| compound | symmetry | system | functional | remark | result | observed |
|---|---|---|---|---|---|---|
| orthorhombic Mg2ZnS3 | #36 | temperature: 300 | Boltzmann equation in PET-MAD, on a structure that the potential relaxed and DFT didn't | - | mean LTC at 300 K (phonon Boltzmann equation, machine-learned force field) 15.44 W/mK; lattice thermal conductivity (LTC) along the highest-LTC direction, MLFF-based BTE, 300 K 16.88 W/mK; κL along the lowest-κ direction at 300 K (MLIP, BTE) 14.48 W/mK; max-to-min anisotropy ratio of the phonon thermal conductivity at 300 K from BTE calculations with a machine-learned force field 1.17; κL,avg (300 K, isotopically pure, BTE, MLIP) 16.22 W/mK; average phonon linewidth-to-frequency ratio at 300 K from the Boltzmann transport equation with a machine-learned interatomic potential 0.79 % | - |
| MgRh2O4 | Fd-3m | temperature: 300, grain: 50 | Boltzmann equation in PET-MAD, on a structure that the potential relaxed and DFT didn't | - | mean LTC at 300 K (phonon Boltzmann equation, machine-learned force field) 52.43 W/mK; lattice thermal conductivity (LTC) along the highest-LTC direction, MLFF-based BTE, 300 K 52.43 W/mK; κL along the lowest-κ direction at 300 K (MLIP, BTE) 52.43 W/mK; max-to-min anisotropy ratio of the phonon thermal conductivity at 300 K from BTE calculations with a machine-learned force field 1.00; κL,avg (300 K, isotopically pure, BTE, MLIP) 52.69 W/mK; average phonon linewidth-to-frequency ratio at 300 K from the Boltzmann transport equation with a machine-learned interatomic potential 0.55 % | - |
| triclinic Li5Mn6O12 | #1 | temperature: 300 | Boltzmann equation in PET-OMat, on a structure that the potential relaxed and DFT didn't | without scattering by spins | mean LTC at 300 K (phonon Boltzmann equation, machine-learned force field) 3.55 W/mK; lattice thermal conductivity (LTC) along the highest-LTC direction, MLFF-based BTE, 300 K 5.75 W/mK; κL along the lowest-κ direction at 300 K (MLIP, BTE) 1.91 W/mK; max-to-min anisotropy ratio of the phonon thermal conductivity at 300 K from BTE calculations with a machine-learned force field 3.02; κL,avg (300 K, isotopically pure, BTE, MLIP) 3.56 W/mK; κ_lat (a axis, 300 K, MLIP-BTE) 3.65 W/mK | - |
| monoclinic LaIn3N4 | #8 | temperature: 300 | Boltzmann equation in PET-MAD, on a structure that the potential relaxed and DFT didn't | - | mean LTC at 300 K (phonon Boltzmann equation, machine-learned force field) 19.15 W/mK; lattice thermal conductivity (LTC) along the highest-LTC direction, MLFF-based BTE, 300 K 23.52 W/mK; κL along the lowest-κ direction at 300 K (MLIP, BTE) 15.29 W/mK; max-to-min anisotropy ratio of the phonon thermal conductivity at 300 K from BTE calculations with a machine-learned force field 1.54; κL,avg (300 K, isotopically pure, BTE, MLIP) 19.19 W/mK; average phonon linewidth-to-frequency ratio at 300 K from the Boltzmann transport equation with a machine-learned interatomic potential 0.60 % | - |
| cubic Mg3N2 | #206 | temperature: 300, grain: 50 | Boltzmann equation in PET-MAD, on a structure that the potential relaxed and DFT didn't | - | mean LTC at 300 K (phonon Boltzmann equation, machine-learned force field) 14.23 W/mK; lattice thermal conductivity (LTC) along the highest-LTC direction, MLFF-based BTE, 300 K 14.23 W/mK; κL along the lowest-κ direction at 300 K (MLIP, BTE) 14.23 W/mK; max-to-min anisotropy ratio of the phonon thermal conductivity at 300 K from BTE calculations with a machine-learned force field 1.00; κL,avg (300 K, isotopically pure, BTE, MLIP) 14.52 W/mK; average phonon linewidth-to-frequency ratio at 300 K from the Boltzmann transport equation with a machine-learned interatomic potential 1.16 % | - |
| tetragonal Ga2SnTe | #122 | temperature: 300 | Boltzmann equation in PET-MAD, on a structure that the potential relaxed and DFT didn't | - | mean LTC at 300 K (phonon Boltzmann equation, machine-learned force field) 8.54 W/mK; lattice thermal conductivity (LTC) along the highest-LTC direction, MLFF-based BTE, 300 K 8.62 W/mK; κL along the lowest-κ direction at 300 K (MLIP, BTE) 8.37 W/mK; max-to-min anisotropy ratio of the phonon thermal conductivity at 300 K from BTE calculations with a machine-learned force field 1.03; κL,avg (300 K, isotopically pure, BTE, MLIP) 8.72 W/mK; average phonon linewidth-to-frequency ratio at 300 K from the Boltzmann transport equation with a machine-learned interatomic potential 0.90 % | - |
| Mg3NiO4 | Pm-3m | temperature: 300 | Boltzmann equation in PET-OMat, on a structure that the potential relaxed and DFT didn't | without scattering by spins | mean LTC at 300 K (phonon Boltzmann equation, machine-learned force field) 26.32 W/mK; lattice thermal conductivity (LTC) along the highest-LTC direction, MLFF-based BTE, 300 K 26.32 W/mK; κL along the lowest-κ direction at 300 K (MLIP, BTE) 26.32 W/mK; max-to-min anisotropy ratio of the phonon thermal conductivity at 300 K from BTE calculations with a machine-learned force field 1.00; κL,avg (300 K, isotopically pure, BTE, MLIP) 27.53 W/mK; κ_lat (a axis, 300 K, MLIP-BTE) 26.32 W/mK | - |
| rhombohedral Lu3ScO6 | #148 | temperature: 300, grain: 20 | Boltzmann equation in PET-MAD, on a structure that the potential relaxed and DFT didn't | - | mean LTC at 300 K (phonon Boltzmann equation, machine-learned force field) 11.57 W/mK; lattice thermal conductivity (LTC) along the highest-LTC direction, MLFF-based BTE, 300 K 12.10 W/mK; κL along the lowest-κ direction at 300 K (MLIP, BTE) 10.49 W/mK; max-to-min anisotropy ratio of the phonon thermal conductivity at 300 K from BTE calculations with a machine-learned force field 1.15; κL,avg (300 K, isotopically pure, BTE, MLIP) 11.57 W/mK; average phonon linewidth-to-frequency ratio at 300 K from the Boltzmann transport equation with a machine-learned interatomic potential 1.50 % | - |
| triclinic Ti6O11 | #2 | temperature: 300 | Boltzmann equation in PET-OMat, on a structure that the potential relaxed and DFT didn't | - | mean LTC at 300 K (phonon Boltzmann equation, machine-learned force field) 2.82 W/mK; lattice thermal conductivity (LTC) along the highest-LTC direction, MLFF-based BTE, 300 K 3.35 W/mK; κL along the lowest-κ direction at 300 K (MLIP, BTE) 2.28 W/mK; max-to-min anisotropy ratio of the phonon thermal conductivity at 300 K from BTE calculations with a machine-learned force field 1.47; κL,avg (300 K, isotopically pure, BTE, MLIP) 2.82 W/mK; average phonon linewidth-to-frequency ratio at 300 K from the Boltzmann transport equation with a machine-learned interatomic potential 4.85 % | - |
| rhombohedral Al4C3 | - | temperature: 300 | Boltzmann equation in PET-MAD, on a structure that the potential relaxed and DFT didn't | - | mean LTC at 300 K (phonon Boltzmann equation, machine-learned force field) 29.64 W/mK; lattice thermal conductivity (LTC) along the highest-LTC direction, MLFF-based BTE, 300 K 30.36 W/mK; κL along the lowest-κ direction at 300 K (MLIP, BTE) 28.20 W/mK; max-to-min anisotropy ratio of the phonon thermal conductivity at 300 K from BTE calculations with a machine-learned force field 1.08; κL,avg (300 K, isotopically pure, BTE, MLIP) 29.69 W/mK; average phonon linewidth-to-frequency ratio at 300 K from the Boltzmann transport equation with a machine-learned interatomic potential 1.10 % | - |
| tetragonal PdIn2S4 | #87 | temperature: 300 | Boltzmann equation in PET-MAD, on a structure that the potential relaxed and DFT didn't | - | mean LTC at 300 K (phonon Boltzmann equation, machine-learned force field) 7.24 W/mK; lattice thermal conductivity (LTC) along the highest-LTC direction, MLFF-based BTE, 300 K 7.64 W/mK; κL along the lowest-κ direction at 300 K (MLIP, BTE) 7.05 W/mK; max-to-min anisotropy ratio of the phonon thermal conductivity at 300 K from BTE calculations with a machine-learned force field 1.08; κL,avg (300 K, isotopically pure, BTE, MLIP) 7.32 W/mK; average phonon linewidth-to-frequency ratio at 300 K from the Boltzmann transport equation with a machine-learned interatomic potential 1.09 % | - |
| Ni2GeO4 | Fd-3m | temperature: 300 | Boltzmann equation in PET-OMat, on a structure that the potential relaxed and DFT didn't | without scattering by spins | mean LTC at 300 K (phonon Boltzmann equation, machine-learned force field) 28.94 W/mK; lattice thermal conductivity (LTC) along the highest-LTC direction, MLFF-based BTE, 300 K 28.94 W/mK; κL along the lowest-κ direction at 300 K (MLIP, BTE) 28.94 W/mK; max-to-min anisotropy ratio of the phonon thermal conductivity at 300 K from BTE calculations with a machine-learned force field 1.00; κL,avg (300 K, isotopically pure, BTE, MLIP) 29.85 W/mK; κ_lat (a axis, 300 K, MLIP-BTE) 28.94 W/mK | - |
| InNbO4 | P2/c | temperature: 300 | Boltzmann equation in PET-MAD, on a structure that the potential relaxed and DFT didn't | - | mean LTC at 300 K (phonon Boltzmann equation, machine-learned force field) 9.27 W/mK; lattice thermal conductivity (LTC) along the highest-LTC direction, MLFF-based BTE, 300 K 12.64 W/mK; κL along the lowest-κ direction at 300 K (MLIP, BTE) 6.27 W/mK; max-to-min anisotropy ratio of the phonon thermal conductivity at 300 K from BTE calculations with a machine-learned force field 2.02; κL,avg (300 K, isotopically pure, BTE, MLIP) 9.28 W/mK; average phonon linewidth-to-frequency ratio at 300 K from the Boltzmann transport equation with a machine-learned interatomic potential 1.86 % | - |
| hexagonal MgS | #186 | temperature: 300 | Boltzmann equation in PET-MAD, on a structure that the potential relaxed and DFT didn't | - | mean LTC at 300 K (phonon Boltzmann equation, machine-learned force field) 41.74 W/mK; lattice thermal conductivity (LTC) along the highest-LTC direction, MLFF-based BTE, 300 K 43.28 W/mK; κL along the lowest-κ direction at 300 K (MLIP, BTE) 40.97 W/mK; max-to-min anisotropy ratio of the phonon thermal conductivity at 300 K from BTE calculations with a machine-learned force field 1.06; κL,avg (300 K, isotopically pure, BTE, MLIP) 44.21 W/mK; average phonon linewidth-to-frequency ratio at 300 K from the Boltzmann transport equation with a machine-learned interatomic potential 0.61 % | - |
| tetragonal SnVO4 | #109 | temperature: 300 | Boltzmann equation in PET-OMat, on a structure that the potential relaxed and DFT didn't | without scattering by spins | mean LTC at 300 K (phonon Boltzmann equation, machine-learned force field) 9.00 W/mK; lattice thermal conductivity (LTC) along the highest-LTC direction, MLFF-based BTE, 300 K 10.83 W/mK; κL along the lowest-κ direction at 300 K (MLIP, BTE) 8.09 W/mK; max-to-min anisotropy ratio of the phonon thermal conductivity at 300 K from BTE calculations with a machine-learned force field 1.34; κL,avg (300 K, isotopically pure, BTE, MLIP) 9.09 W/mK; κ_lat (a axis, 300 K, MLIP-BTE) 8.09 W/mK | - |
| orthorhombic YNiAl4 | #63 | temperature: 300 | Boltzmann equation in PET-MAD, on a structure that the potential relaxed and DFT didn't | without scattering by electrons; metallic, and in good metals electrons carry most of the heat; the lattice part leaves out scattering by electrons, so may be too high | mean LTC at 300 K (phonon Boltzmann equation, machine-learned force field) 7.01 W/mK; lattice thermal conductivity (LTC) along the highest-LTC direction, MLFF-based BTE, 300 K 8.50 W/mK; κL along the lowest-κ direction at 300 K (MLIP, BTE) 5.73 W/mK; max-to-min anisotropy ratio of the phonon thermal conductivity at 300 K from BTE calculations with a machine-learned force field 1.48; κL,avg (300 K, isotopically pure, BTE, MLIP) 7.06 W/mK; κ_lat (a axis, 300 K, MLIP-BTE) 8.50 W/mK | - |
| trigonal SrTiTeO6 | #149 | temperature: 300 | Boltzmann equation in PET-MAD, on a structure that the potential relaxed and DFT didn't | - | mean LTC at 300 K (phonon Boltzmann equation, machine-learned force field) 6.07 W/mK; lattice thermal conductivity (LTC) along the highest-LTC direction, MLFF-based BTE, 300 K 7.15 W/mK; κL along the lowest-κ direction at 300 K (MLIP, BTE) 3.92 W/mK; max-to-min anisotropy ratio of the phonon thermal conductivity at 300 K from BTE calculations with a machine-learned force field 1.83; κL,avg (300 K, isotopically pure, BTE, MLIP) 6.13 W/mK; average phonon linewidth-to-frequency ratio at 300 K from the Boltzmann transport equation with a machine-learned interatomic potential 1.60 % | - |
| cubic ZnGa2O4 | #227 | temperature: 300 | Boltzmann equation in PET-MAD, on a structure that the potential relaxed and DFT didn't | - | mean LTC at 300 K (phonon Boltzmann equation, machine-learned force field) 21.15 W/mK; lattice thermal conductivity (LTC) along the highest-LTC direction, MLFF-based BTE, 300 K 21.15 W/mK; κL along the lowest-κ direction at 300 K (MLIP, BTE) 21.15 W/mK; max-to-min anisotropy ratio of the phonon thermal conductivity at 300 K from BTE calculations with a machine-learned force field 1.00; κL,avg (300 K, isotopically pure, BTE, MLIP) 21.51 W/mK; average phonon linewidth-to-frequency ratio at 300 K from the Boltzmann transport equation with a machine-learned interatomic potential 1.60 % | thermal conductivity 22.9 W/(m K) (single crystal, 295 K, 2-omega method) |
| rhombohedral NiHfBr6 | #146 | temperature: 300 | Boltzmann equation in PET-OMat, on a structure that the potential relaxed and DFT didn't | without scattering by spins | mean LTC at 300 K (phonon Boltzmann equation, machine-learned force field) 1.33 W/mK; lattice thermal conductivity (LTC) along the highest-LTC direction, MLFF-based BTE, 300 K 1.93 W/mK; κL,avg (300 K, isotopically pure, BTE, MLIP) 1.33 W/mK | - |
| zinc-blende CaTe | - | temperature: 300 | Boltzmann equation in PET-MAD, on a structure that the potential relaxed and DFT didn't | - | mean LTC at 300 K (phonon Boltzmann equation, machine-learned force field) 4.42 W/mK; lattice thermal conductivity (LTC) along the highest-LTC direction, MLFF-based BTE, 300 K 4.42 W/mK; κL along the lowest-κ direction at 300 K (MLIP, BTE) 4.42 W/mK; max-to-min anisotropy ratio of the phonon thermal conductivity at 300 K from BTE calculations with a machine-learned force field 1.00; κL,avg (300 K, isotopically pure, BTE, MLIP) 4.51 W/mK; average phonon linewidth-to-frequency ratio at 300 K from the Boltzmann transport equation with a machine-learned interatomic potential 1.34 % | - |
| monoclinic Mg2CdS3 | #9 | temperature: 300 | Boltzmann equation in PET-MAD, on a structure that the potential relaxed and DFT didn't | - | mean LTC at 300 K (phonon Boltzmann equation, machine-learned force field) 7.91 W/mK; lattice thermal conductivity (LTC) along the highest-LTC direction, MLFF-based BTE, 300 K 9.12 W/mK; κL along the lowest-κ direction at 300 K (MLIP, BTE) 6.41 W/mK; max-to-min anisotropy ratio of the phonon thermal conductivity at 300 K from BTE calculations with a machine-learned force field 1.42; κL,avg (300 K, isotopically pure, BTE, MLIP) 8.11 W/mK; average phonon linewidth-to-frequency ratio at 300 K from the Boltzmann transport equation with a machine-learned interatomic potential 1.10 % | - |
| Ge3SiO8 | Cmmm | temperature: 300 | Boltzmann equation in PET-MAD, on a structure that the potential relaxed and DFT didn't | - | mean LTC at 300 K (phonon Boltzmann equation, machine-learned force field) 39.14 W/mK; lattice thermal conductivity (LTC) along the highest-LTC direction, MLFF-based BTE, 300 K 48.88 W/mK; κL along the lowest-κ direction at 300 K (MLIP, BTE) 33.29 W/mK; max-to-min anisotropy ratio of the phonon thermal conductivity at 300 K from BTE calculations with a machine-learned force field 1.47; κL,avg (300 K, isotopically pure, BTE, MLIP) 41.10 W/mK; average phonon linewidth-to-frequency ratio at 300 K from the Boltzmann transport equation with a machine-learned interatomic potential 0.78 % | - |
| Ti2VO5 | C2/c | temperature: 300 | Boltzmann equation in PET-OMat, on a structure that the potential relaxed and DFT didn't | without scattering by spins | mean LTC at 300 K (phonon Boltzmann equation, machine-learned force field) 6.52 W/mK; lattice thermal conductivity (LTC) along the highest-LTC direction, MLFF-based BTE, 300 K 7.31 W/mK; κL along the lowest-κ direction at 300 K (MLIP, BTE) 5.81 W/mK; max-to-min anisotropy ratio of the phonon thermal conductivity at 300 K from BTE calculations with a machine-learned force field 1.26; κL,avg (300 K, isotopically pure, BTE, MLIP) 6.53 W/mK; κ_lat (a axis, 300 K, MLIP-BTE) 5.85 W/mK | - |
| MgTe | F-43m | temperature: 300 | Boltzmann equation in PET-MAD, on a structure that the potential relaxed and DFT didn't | - | mean LTC at 300 K (phonon Boltzmann equation, machine-learned force field) 16.90 W/mK; lattice thermal conductivity (LTC) along the highest-LTC direction, MLFF-based BTE, 300 K 16.90 W/mK; κL along the lowest-κ direction at 300 K (MLIP, BTE) 16.90 W/mK; max-to-min anisotropy ratio of the phonon thermal conductivity at 300 K from BTE calculations with a machine-learned force field 1.00; κL,avg (300 K, isotopically pure, BTE, MLIP) 17.71 W/mK; average phonon linewidth-to-frequency ratio at 300 K from the Boltzmann transport equation with a machine-learned interatomic potential 0.88 % | - |
| GdBiTe3 | R3m | temperature: 300 | Boltzmann equation in PET-OMat, on a structure that the potential relaxed and DFT didn't | without scattering by spins | mean LTC at 300 K (phonon Boltzmann equation, machine-learned force field) 1.67 W/mK; lattice thermal conductivity (LTC) along the highest-LTC direction, MLFF-based BTE, 300 K 2.26 W/mK; κL along the lowest-κ direction at 300 K (MLIP, BTE) 0.48 W/mK; max-to-min anisotropy ratio of the phonon thermal conductivity at 300 K from BTE calculations with a machine-learned force field 4.67; κL,avg (300 K, isotopically pure, BTE, MLIP) 1.68 W/mK; κ_lat (a axis, 300 K, MLIP-BTE) 2.26 W/mK | - |
| SnPN3 | P21 | temperature: 300 | Boltzmann equation in PET-MAD, on a structure that the potential relaxed and DFT didn't | - | mean LTC at 300 K (phonon Boltzmann equation, machine-learned force field) 11.01 W/mK; lattice thermal conductivity (LTC) along the highest-LTC direction, MLFF-based BTE, 300 K 14.00 W/mK; κL along the lowest-κ direction at 300 K (MLIP, BTE) 8.82 W/mK; max-to-min anisotropy ratio of the phonon thermal conductivity at 300 K from BTE calculations with a machine-learned force field 1.59; κL,avg (300 K, isotopically pure, BTE, MLIP) 11.18 W/mK; average phonon linewidth-to-frequency ratio at 300 K from the Boltzmann transport equation with a machine-learned interatomic potential 1.36 % | - |
| trigonal Mg2Al2S5 | #164 | temperature: 300, grain: 20 | Boltzmann equation in PET-MAD, on a structure that the potential relaxed and DFT didn't | - | mean LTC at 300 K (phonon Boltzmann equation, machine-learned force field) 10.30 W/mK; lattice thermal conductivity (LTC) along the highest-LTC direction, MLFF-based BTE, 300 K 15.01 W/mK; κL along the lowest-κ direction at 300 K (MLIP, BTE) 0.87 W/mK; max-to-min anisotropy ratio of the phonon thermal conductivity at 300 K from BTE calculations with a machine-learned force field 17.16; κL,avg (300 K, isotopically pure, BTE, MLIP) 10.43 W/mK; average phonon linewidth-to-frequency ratio at 300 K from the Boltzmann transport equation with a machine-learned interatomic potential 1.29 % | - |
| α-MnMoO4-type CrVO4 | - | temperature: 300 | Boltzmann equation in PET-OMat, on a structure that the potential relaxed and DFT didn't | without scattering by spins | mean LTC at 300 K (phonon Boltzmann equation, machine-learned force field) 7.47 W/mK; lattice thermal conductivity (LTC) along the highest-LTC direction, MLFF-based BTE, 300 K 7.87 W/mK; κL along the lowest-κ direction at 300 K (MLIP, BTE) 6.97 W/mK; max-to-min anisotropy ratio of the phonon thermal conductivity at 300 K from BTE calculations with a machine-learned force field 1.13; κL,avg (300 K, isotopically pure, BTE, MLIP) 7.49 W/mK; κ_lat (a axis, 300 K, MLIP-BTE) 7.59 W/mK | - |
| BiGa2S4 | P4/nnc | temperature: 300 | Boltzmann equation in PET-MAD, on a structure that the potential relaxed and DFT didn't | - | mean LTC at 300 K (phonon Boltzmann equation, machine-learned force field) 4.08 W/mK; κL,avg (300 K, isotopically pure, BTE, MLIP) 4.15 W/mK; average phonon linewidth-to-frequency ratio at 300 K from the Boltzmann transport equation with a machine-learned interatomic potential 1.91 %; ratio of coherences' conductivity κC to total lattice thermal conductivity at 300 K (Boltzmann equation, machine-learned force field) 4.60 %; 4-phonon scattering normalised by total scattering for heat-transporting modes at 300 K (phonon Boltzmann equation, MLFF) 8.7 %; MLIP-BTE mean free path Λ50 at 50% thermal conductivity accumulation at 300 K 46.8 nm | - |
| triclinic Cu11Nb6O26 | #2 | temperature: 300 | Boltzmann equation in PET-OMat, on a structure that the potential relaxed and DFT didn't | without scattering by spins | mean LTC at 300 K (phonon Boltzmann equation, machine-learned force field) 1.53 W/mK; lattice thermal conductivity (LTC) along the highest-LTC direction, MLFF-based BTE, 300 K 2.11 W/mK; κL along the lowest-κ direction at 300 K (MLIP, BTE) 1.08 W/mK; max-to-min anisotropy ratio of the phonon thermal conductivity at 300 K from BTE calculations with a machine-learned force field 1.96; κL,avg (300 K, isotopically pure, BTE, MLIP) 1.53 W/mK; κ_lat (a axis, 300 K, MLIP-BTE) 1.37 W/mK | - |
| orthorhombic AlSiCN | #31 | temperature: 300, grain: 20 | Boltzmann equation in PET-MAD, on a structure that the potential relaxed and DFT didn't | - | mean LTC at 300 K (phonon Boltzmann equation, machine-learned force field) 223.60 W/mK; lattice thermal conductivity (LTC) along the highest-LTC direction, MLFF-based BTE, 300 K 249.23 W/mK; κL along the lowest-κ direction at 300 K (MLIP, BTE) 204.58 W/mK; max-to-min anisotropy ratio of the phonon thermal conductivity at 300 K from BTE calculations with a machine-learned force field 1.22; κL,avg (300 K, isotopically pure, BTE, MLIP) 228.57 W/mK; average phonon linewidth-to-frequency ratio at 300 K from the Boltzmann transport equation with a machine-learned interatomic potential 0.21 % | - |
| tetragonal ZnGa2Te4 | #82 | temperature: 300 | Boltzmann equation in PET-MAD, on a structure that the potential relaxed and DFT didn't | - | mean LTC at 300 K (phonon Boltzmann equation, machine-learned force field) 6.12 W/mK; lattice thermal conductivity (LTC) along the highest-LTC direction, MLFF-based BTE, 300 K 6.80 W/mK; κL along the lowest-κ direction at 300 K (MLIP, BTE) 5.79 W/mK; max-to-min anisotropy ratio of the phonon thermal conductivity at 300 K from BTE calculations with a machine-learned force field 1.17; κL,avg (300 K, isotopically pure, BTE, MLIP) 6.30 W/mK; average phonon linewidth-to-frequency ratio at 300 K from the Boltzmann transport equation with a machine-learned interatomic potential 0.80 % | - |